Simulation summary

GGA-PBEsol predicts that LuBrI2 (P21/m) (remark: without LO-TO splitting) has a top zone-centre optical mode of 162 cm-1.
DFT-LDA gives In4GaAsSb4 (Imm2, No. 44) (under biaxial strain of +1.2% in the (001) plane) a theoretical electronic band gap of 0.00 eV.
GGA-PBEsol predicts that Hf6TaNbAl4 (C2/m) has a formation energy per atom of -0.27 eV atom⁻¹.
B1WC predicts that MgZnPb2Br8 (C2/m) (-1.5% uniaxial strain along [010]) has a theoretical minimum direct band gap of 3.944 eV.
PET-OMat-S (machine-learned potential) gives TaWRu4Rh2 (P4/mmm, No. 123) a frequency of the lowest Γ-point optical mode (negative values denote imaginary frequencies) of 112.7 cm-1.
GGA-PBEsol gives Sr2RhAl (R3m) a frequency of the lowest Γ-point optical mode (negative values denote imaginary frequencies) of 70.55 cm-1, a 300 K lattice-scattering resistivity in the basal plane of 22.55 uOhm cm, a 300 K lattice-scattering resistivity along c of 31.73 uOhm cm, a λ of 0.288 and an electron mean free path at room temperature of 8.332 nm.
r²SCAN+D3(BJ) predicts that LiH4WNS4 (I-4) has a direction-averaged hole mass m_h (harmonic mean) of 1.510 m_e.
HSE gives Ga2STe2 (I41md, No. 109) (lattice fixed to that of In2STe2) a theoretical electronic band gap of 1.21 eV.
MACE-MPA-0 (machine-learned potential) predicts that NbMoCuAl5 (Pmm2, No. 25) has a frequency of the lowest Γ-point optical mode (negative values denote imaginary frequencies) of 114.9 cm-1.
r²SCAN+D3(BJ)-ATM gives Fr2AgBiBr5Cl (I4mm, No. 107) an electron band mass of 0.31 m_e.
GGA-PBEsol predicts that In2Al3As5 (Imm2, No. 44) (remark: doubtful) has an ε_s of 13.6.
HSE12s predicts that HfZr2Pt3Ni3Zn3 (Imm2) has an atomic volume of 15.3 A^3/atom.
BEEF-vdW predicts that BaK2HfSe3S (P1, No. 1) has an electron band mass of 1.01 m_e.
HSE predicts that Pd2Tl3 (P-3m1, No. 164) has a B_0 of 70 GPa.
WC predicts that CeSH (P63/mmc, No. 194) has a theoretical electronic band gap of 0.00 eV.
GAM gives CoNiFe (Imm2) (remark: doubtful: it includes the strain energy of another functional's geometry) a formation energy per atom of 0.00 eV atom⁻¹.
GGA-PBEsol predicts that Mg4GeSe4S (Cm) has a B_0 of 67 GPa.
GGA-PBEsol predicts that Tl2GeSeTe (P21/m) (remark: without LO-TO splitting) has a top zone-centre optical mode of 225 cm-1.
r²SCAN gives IrRhPt10 (I4/mmm) a frequency of the lowest Γ-point optical mode (negative values denote imaginary frequencies) of 48.09 cm-1.
GFN1-xTB (tight binding) gives laitakarite (Bi4Se3) (R-3m, No. 166) (-4.5% strain applied along the [1-100] axis) (remark: without LO-TO splitting) a top zone-centre optical mode of 195 cm-1.
PET-MAD-S 1.6+D3(BJ) (machine-learned potential) gives Mo2W2Se7S (Cm, No. 8) (-1% strain applied along the [001] axis) an atomic volume of 20.3 A^3/atom.
GFN1-xTB (tight binding) gives tetragonal platinous sulfide (+2.25% [110]/[001] shear strain) (remark: doubtful: it relaxed to a cell whose proportions differ from the given one's by over 8%; without LO-TO splitting) a top zone-centre optical mode of 370 cm-1.
r²SCAN gives KYRuH6 (F-43m, No. 216) an a-axis length of 7.285 Å, a ρ of 4.039 g/cc and a nearest-neighbor distance averaged over all atoms of 1.902 Å.
mBEEF predicts that Ta4CuNiAl4 (Amm2) (remark: doubtful: it includes the strain energy of another functional's geometry) has a formation energy per atom of -0.29 eV atom⁻¹.
vdW-DF2 gives PtTe2 (P-3m1) an atomic volume of 29.9 A^3/atom. As measured, PtTe2 (P-3m1) has a volume of 24.43 Å³/atom (diffraction).
HSE gives In3NP2 (C222) an atomic volume of 21.8 A^3/atom.
mBEEF predicts that 4Ha-tantalum(IV) selenide (under biaxial strain of -2% in the (0001) plane) has a mean density of states in a window of roughly ±0.4 eV centred on E_F of 0.621 states/eV per atom.
r²SCAN+SOC gives GaSc2Al2N5 (C2, No. 5) (remark: doubtful: it includes the strain energy of another functional's geometry) a formation energy per atom of -1.45 eV atom⁻¹.
EV93 predicts that Lu2TaNbO8 (P2, No. 3) has an average ε_∞ of 4.686 and a long-wavelength index of refraction (isotropic average) of 2.165.
DFT-LDA predicts that CaPt3P (P4mm, No. 99) has a mean density of states in a window of roughly ±0.2 eV centred on E_F of 0.454 states/eV per atom.
HSE gives Pt4Pd6LiAu (I4/mmm, No. 139) a theoretical electronic band gap of 0.00 eV.
WC predicts that HfSiC2 (Cm, No. 8) has a theoretical electronic band gap of 0.81 eV.